At the DFT-LDA level, the (100) surface of rutile VO2 [P42/mnm] (4.6 Å film) shows a net magnetic moment μ of 0.3 μ_B/atom.
At the DFT (PBE) level, Fe3Ni2 [C2/m] shows a net magnetic moment μ of 1.8 μ_B/atom. Measurements on Fe0.6Ni0.4 (alloy, Fm-3m) find a saturation moment per atom of 1.8 μB (experimental value quoted from Swartzendruber et al.).
According to r2SCAN meta-GGA, a freestanding sheet of alpha-titanium(III) bromide (1 layer) has a net magnetic moment μ of 0.2 μ_B/atom.
According to PW91, a sheet of 1T-CrTe2 [P-3m1] (1 layer) has a net magnetic moment μ of 0.8 μ_B/atom.
According to DFT (PBEsol), FePtNi2(1 1 0) [Pmmm] (8.4 Å film) has a net magnetic moment μ of 1.1 μ_B/atom.
At the DFT-LDA level, Fe5Pt3Ni4 [Pm] shows a net magnetic moment μ of 1.3 μ_B/atom.
According to DFT (PBEsol), hcp Ni [P63/mmc] has a net magnetic moment μ of 0.6 μ_B/atom. In the lab, Ni (Fm-3m) shows a saturation moment per atom of 0.605 μB (0 K, absolute saturation).
According to AM05, rutile molybdenum(IV) oxide [P42/mnm] has a net magnetic moment μ of 0.6 μ_B/atom.
According to vdW-DF-cx, VAlBi [P3112] has a net magnetic moment μ of 0.2 μ_B/atom.
At the DFT (PBEsol) level, WMn(0 1 0) [Cmm2] (4.2 Å film) shows a net magnetic moment μ of 0.8 μ_B/atom.
At the DFT (PBEsol) level, bcc elemental chromium(0 0 1) (4.2 Å film) (remark: doubtful) shows a net magnetic moment μ of 1.2 μ_B/atom.
At the DFT (PBE) level, the (010) surface of TiVO4 [Pmn21] (11.1 Å film) shows a net magnetic moment μ of 0.2 μ_B/atom.
According to DFT (PBE), Ti2CrN3 [Immm] has a net magnetic moment μ of 0.3 μ_B/atom.
According to rev-vdW-DF2, Ag2Cr3Se6Te [P-62m] has a net magnetic moment μ of 0.2 μ_B/atom.
According to HSE06 hybrid DFT, MnPtS4 [P2/m] has a net magnetic moment μ of 0.5 μ_B/atom.
At the RPBE level, CoCu [P-6m2] shows a net magnetic moment μ of 0.8 μ_B/atom.
At the DFT (PBE) level, MgCuO3(0001) [R-3] (4.6 Å film) shows a net magnetic moment μ of 0.2 μ_B/atom.
At the DFT (PBEsol) level, CaFe2PAs(1 0 0) [I4mm] (7.7 Å film) shows a net magnetic moment μ of 0.2 μ_B/atom.
According to DFT (PBEsol), delafossite PtCoO2(11-20) (4.2 Å film) has a net magnetic moment μ of 0.3 μ_B/atom.
According to optB86b-vdW, Nb6Fe7 [R-3m] has a net magnetic moment μ of 0.5 μ_B/atom.
At the DFT (PBEsol) level, the (1 0 0) surface plane of MnAs (manganese monoarsenide) [Pnma] (8.1 Å film) shows a net magnetic moment μ of 1.3 μ_B/atom.
According to DFT (PBEsol), Mn2Fe2Co(1 0 0) [C2/m] (11.5 Å film) has a net magnetic moment μ of 2.0 μ_B/atom.
At the rSCAN level, ordered Fe2Sb0.5As0.5 [P4mm] shows a net magnetic moment μ of 1.7 μ_B/atom.
At the rev-vdW-DF2 level, the (10-10) surface plane of CoAl (cobalt monoaluminide) [R-3m] (6.2 Å film) shows a net magnetic moment μ of 0.3 μ_B/atom.
According to revPBE, a (111) slab of Co (cobalt metal) (about 8 Å thick, with Ag for the outermost Co) has a net magnetic moment μ of 0.8 μ_B/atom.
At the DFT (PBEsol) level, the (11-20) surface of CuFe [R-3m] (4.9 Å film) shows a net magnetic moment μ of 1.4 μ_B/atom.
At the HSE03 level, a freestanding sheet of Nb3VS4Se4 (remark: doubtful) shows a net magnetic moment μ of 0.2 μ_B/atom.
At the DFT (PBE) level, the (010) surface of CoFe [P21/m] (4.0 Å film) shows a net magnetic moment μ of 2.3 μ_B/atom.
At the DFT-LDA level, L12 PtFe3(1 1 1) (8.6 Å film) shows a net magnetic moment μ of 2.1 μ_B/atom.
According to PW91, B2 HfCo(1 1 0) (4.5 Å film) (remark: doubtful) has a net magnetic moment μ of 0.0 μ_B/atom.
According to RPBE, corundum divanadium trioxide(0001) (9.5 Å film) has a net magnetic moment μ of 0.6 μ_B/atom.
At the DFT (PBE) level, B2 NiMn(1 1 0) [Pm-3m] (10.1 Å film) shows a net magnetic moment μ of 2.2 μ_B/atom.